Calculations on WF3 (space group Pm-3m) (transition: Néel) with r2SCAN linear response, mean field yield a mean-field T_N from linear-response exchange constants of 704 K.
Calculations on NaMgN (space group P4/nmm) with hybrid DFT (HSE06) yield a calculated minimum direct energy gap of 1.96 eV.
With DFT (r2SCAN), we obtain for potassium sodium beryllium fluoride (KNaBe2F6) (space group C2/c, #15) a rigidity modulus of 24.5 GPa and a Young's modulus (Y) of 62 GPa.
With DFT (r2SCAN), we obtain for iron cobalt rhodium silicide (Fe3CoRh2Si2) (space group P-4m2, #115) a calculated density of 8.37 g/cm³, a cohesive energy of the solid of 5.31 eV/atom and a density of states at the Fermi energy of 0.18 per eV per atom.
Calculations on MnMo(BO3)2 (space group R-3, #148) with r2SCAN+U yield a formation enthalpy of -2.4 eV/atom.
Calculations on CsCrO3Br (space group C2/m, #12) with r2SCAN+U yield a calculated density of 3.47 g/cm³ and an E_hull (compound itself excluded from the hull) of 86 meV per atom.
Calculations on cesium calcium cobalt arsenide (CsCaCo4As4) (space group P4/mmm, #123) with DFT (r2SCAN) yield a rigidity modulus of 33 GPa and a Young's modulus (Y) of 82 GPa.
Experimentally, EuNi5As3 (Cmcm) has a saturation moment per atom of 0.82 μB (orthorhombic LaCo5P3-type, in a saturating field, isothermal magnetisation). With DFT (r2SCAN), we obtain for EuNi5As3 (space group Cmcm) (remark: the magnetic order is undecided) a magnetization M of 0.0 Bohr magnetons per atom.
Calculations on MoP2O7 (space group P21, #4) with DFT (r2SCAN) yield a formation enthalpy of -2.2 eV/atom.
In the lab, HBO2 (P21/c) shows a volume of 8.88 Å³/atom (diffraction). With DFT (r2SCAN), we obtain for metaboric acid (HBO2) (space group P31, #144) a cell volume per atom of 7 Å³ per atom.
With DFT (r2SCAN), we obtain for K2Cr3S4 (space group Cm) a cell volume per atom of 24 Å³ per atom.
With DFT (r2SCAN), we obtain for CuAs2Cl (space group P21/m, #11) a cell volume per atom of 23 Å³ per atom.
Calculations on Y2Fe2B2C (space group C2/m, #12) with DFT (r2SCAN) yield a formation enthalpy of -0.4 eV/atom.
Calculations on indium vanadium chloride (InVCl3) (space group P63/mmc, #194) (double counting: following, kelvin: 600) with PBEsol+DMFT at 600 K, paramagnetic yield a calculated energy gap of the paramagnetic state from dynamical mean-field theory of 2.2 eV, a DMFT long-time local moment along one axis in the paramagnetic state, maximum over sites of 2.9 μ_B and a maximum instantaneous local moment along a single axis (DMFT) of 3.01 μ_B.
Calculations on potassium silver nickel fluoride (KAgNiF6) (space group F-43m, #216) with DFT (r2SCAN) yield a magnetization M of 0.0 Bohr magnetons per atom.
With r2SCAN+U, we obtain for manganese vanadium oxide (MnVO4) (space group Cc, #9) a calculated density of 4.47 g/cm³ and an E_hull (compound itself excluded from the hull) of 40 meV per atom.